compound, space group, case, functional, remark, result, experiment
Hg2Ca3, P4/mbm, +1.5% (110) biaxial strain, r²SCAN, -, "near-Fermi-level density of states (DOS, window half-width ≈ 0.2 eV) 0.745 states/eV per atom", -
Ti2FeS4, C2/m, +3% (001) biaxial strain, PBE, -, calculated bandgap energy 0.00 eV, -
WSeTe, -, "nanosheet, uniaxial Δa/a_0 = +2.25% at fixed transverse dimensions, with a the shortest lattice vector", PBEsol, doubtful, electron affinity 4.01 eV, -
VHf3CN3, Amm2, without spin polarization, PBE, -, volume 11.2 Å³/atom, -
cinnabar-type mercury oxide, -, -, HSE06, -, calculated bandgap energy 2.24 eV, HgO (Pnma): band gap = 1.9 eV (powder)
SnHfO4, Cmmm, -1% uniaxial deformation along [010], PBE0@PBE, -, calculated bandgap energy 4.95 eV, -
Sn2GeC, P-4m2, -, PET-MAD-S 1.6 (machine-learned potential), -, isotropic shear modulus μ (Hill approximation) 36.82 GPa; Young's modulus (Voigt–Reuss–Hill average) 95.74 GPa; second-order elastic constant C11 127.5 GPa; second-order elastic constant C12 47.54 GPa; second-order elastic constant C13 61.38 GPa; second-order elastic constant C33 122.9 GPa, -
ordered In0.75Ga1.25NAs, P3m1, +0.75% uniaxial deformation along [1-100], PET-MAD-S 1.6 (machine-learned potential), -, volume 18.4 Å³/atom, -
MgSr2B2Se6, C2/m, -, PBEsol, -, conduction-band effective mass 0.58 mₑ, -
GaS, -, sheet, r²SCAN, -, E_vac − E_VBM 6.45 eV, -
InAg4, P-6m2, +3.6% (0001) biaxial strain, r²SCAN, -, "near-Fermi-level density of states (DOS, window half-width ≈ 0.2 eV) 0.250 states/eV per atom", -
OsPAs, Pmn21, P = 8 GPa, r²SCAN, -, calculated bandgap energy 0.91 eV, -
PbLi3, Fm-3m, cell parameters taken from Li3Ge, revPBE+D3(BJ), without LO-TO splitting, highest optical phonon frequency at Γ 487 cm⁻¹, -
SnNbS4, P2/m, -1.5% uniaxial deformation along [010], PBE+D3(BJ), -, longest S–neighbour distance in the first coordination sphere 2.636 Å; mean ε_trans 0.342 %, -
ordered GeS0.25Se0.25Te0.5, P2/m, -, PET-OMat-S (machine-learned potential), -, lowest ω_opt(Γ) (< 0 if imaginary) -118.9 cm⁻¹, -
Ga5AlN4As2, P3m1, +2.25% shear strain between [0001] and [1-100], PET-MAD-S 1.6 (machine-learned potential), -, strain energy 1.272 meV per atom; τ_shear 1.254 GPa, -